According to MACE-MPA-0 (machine-learned potential), Sr4Zn3HgAs4 [P1] (remark: without LO-TO splitting) has a maximum zone-center phonon frequency (no LO-TO splitting) of 173 cm^-1.
At the DFT (PBEsol) level, SrBi2S6 [P-31m] shows a ΔH_f of -0.30 eV atom⁻¹.
At the DFT (PBEsol) level, SnSbSe [Pmn21] shows a density of states N(E) averaged over approximately E_F ± 0.2 eV of 0.424 states/eV per atom, a polycrystalline shear modulus in the Voigt-Reuss-Hill approximation of 10.67 GPa, a VRH Young's modulus of 29.60 GPa, an unscreened plasma energy averaged over polarisation directions of 3.439 eV, a direction-averaged ρλ of 24.47 10⁻¹⁶ Ω m² and a VRH Poisson's ratio of 0.387.
At the MGGAC level, MnNi5 [P4/mmm] (remark: not the ground state) shows a net magnetization of 1.22 μB/atom.
According to BEEF-vdW, TiAlH6 [R-3] (keeping the CrAlH6 lattice) has a density of states N(E) averaged over approximately E_F ± 0.2 eV of 0.509 states/eV per atom, a spin polarisation of the electronic states near the Fermi level of 100 % and a maximum atom-resolved spin moment of 0.845 Bohr magnetons.
In experiments on CaTiO3 (orthorhombic perovskite, Pnma), the smallest direct gap is 3.5 eV (Gamma-Gamma, approximate). At the GW (G0W0@r²SCAN) level, CaTiO3 [Imma] shows a calculated smallest direct gap of 3.960 eV.
According to GW (G0W0@PBEsol), LiBeP [R-3m] has a calculated energy band gap of 1.84 eV.
According to r²SCANh, KRbLiVTe4 [I-4] has a volume per atom of 37.8 Å³ per atom.
At the DFT-LDA level, Ga3AlPAs3 [Pmm2] (biaxially strained by +0.5% in the (001) plane) shows a strain energy per atom of 0.404 meV atom⁻¹ and an average in-plane normal stress (+ tensile, − compressive) of 0.611 GPa.
According to DFT (PBEsol), SrRuHgH6 [R3m] has a second-order elastic constant C13 of 21.83 GPa, a second-order elastic constant C33 of 45.41 GPa, a second-order elastic constant C44 of 10.43 GPa, a VRH Poisson's ratio of 0.292, a polycrystalline P-wave velocity of 3.227 km s⁻¹ and an isotropic aggregate V_S of 1.747 km s⁻¹.
In experiments on MgTe (P63mc), the volume is 32.42 Å³/atom (diffraction). According to r2SCAN meta-GGA, wurtzite MgTe has a volume per atom of 33.7 Å³ per atom.
At the DFT (PBEsol) level, Ti6Al2O [P-3m1] (keeping the Ti6In2O lattice) (remark: without LO-TO splitting) shows a maximum zone-center phonon frequency (no LO-TO splitting) of 449 cm^-1.
According to DFT (PBEsol), AlInGa4P2As4 [C222] has a compression modulus of 72 GPa.
According to r2SCAN meta-GGA, Ba2Ca2BiTe2Br [I4/mmm] has a volume per atom of 39.0 Å³ per atom.
According to rMS-RPBEl, TaNbMo2 [F-43m] has a ΔH_f of -0.09 eV atom⁻¹.
At the r2SCAN meta-GGA level, MgHg2ZnTe4 [R3m] shows a ΔH_f of -0.48 eV atom⁻¹.